Calculated properties

Formula; Space group; Case; Method; Shear modulus [GPa]; Young's modulus E [GPa]; experiment
CaCu4Al8; I4/mmm, no. 139; -; r2SCAN+rVV10; 77; 186; -
LiCrMo2O8; P-1, no. 2; -; r2SCAN+U; 32; 82; -
Ho3SbO7; Cmcm; -; r2SCAN; 100; 254; -
Sn2Sb2Te4S; P-3m1, no. 164; -; r2SCAN; 17; 43; -
Ti15RuS32; R-3m, no. 166; -; r2SCAN; 30; 76; -
Zr4CuO2; Cmcm, no. 63; -; r2SCAN; 80; 209; -
Tb4PdZn3; P4/mmm, no. 123; -; r2SCAN; 35; 90; -
Cu3PSe2S2; Pmn21; -; r2SCAN; 34; 90; -
Sr4Mg3Au; P4/mmm; -; r2SCAN; 12; 31; -
Y2Sc2Ge2O; I4/mmm, no. 139; spin polarization neglected; r2SCAN; 60.4; 150; -
Zr2IrZn; P2_1/m, no. 11; -; r2SCAN; 54; 143; -
Al2SbP; P-4m2; -; r2SCAN; 40; 102; -
Ni7Pt4; P-1, no. 2; -; r2SCAN; 87; 230; -
BaCaHgTe3; Cmcm, no. 63; -; r2SCAN+rVV10; 12; 32; -
NdNiB5O10; P2_1/c, no. 14; -; r2SCAN; 84; 216; -
Pd9ZnSb2; P4/mmm; -; PBEsol; 59; 160; -
AlSb2Se2Br4; P-1, no. 2; -; r2SCAN+rVV10; 5; 13; -
CoNi12Ge3; P4/mmm, no. 123; -; LDA; 103; 270; -
BaRuGa3; Pm-3m; -; PBEsol; 47; 119; -
Zr2AlGe; Amm2; -; r2SCAN; 78; 193; -
MgHfO3; R-3; -; r2SCAN; 82; 211; -
AgBiBr4; P2/m; -; r2SCAN+rVV10; 7; 19; -
Ga7SbSi8O28; P1, no. 1; -; r2SCAN; 62; 158; -
BaAu2; P6/mmm, no. 191; -; r2SCAN; 18; 49; -
Bi4As2Se3; P-3m1, no. 164; -; r2SCAN+rVV10; 21; 53; -
TaW7Se16; P-6m2, no. 187; -; r2SCAN+rVV10; 38; 91; -
TlI7; P-1, no. 2; -; r2SCAN+rVV10; 5; 12; -
Ca11Cd(O2)6F12; P1, no. 1; -; r2SCAN; 43; 111; -
Sr2Bi2O5; Pnma, no. 62; -; r2SCAN; 28; 72; -
zinc diarsenide; P4_32_12, no. 96; -; r2SCAN; 36; 90; -
Sc2Si2O7; P-1; -; r2SCAN; 60; 150; Sc2Si2O7 (beta (type C), C2/m): Young's modulus = 229 GPa (ceramic, 300 K, nanoindentation)
MoRu4Al3; Im-3m, no. 229; -; r2SCAN; 115; 299; -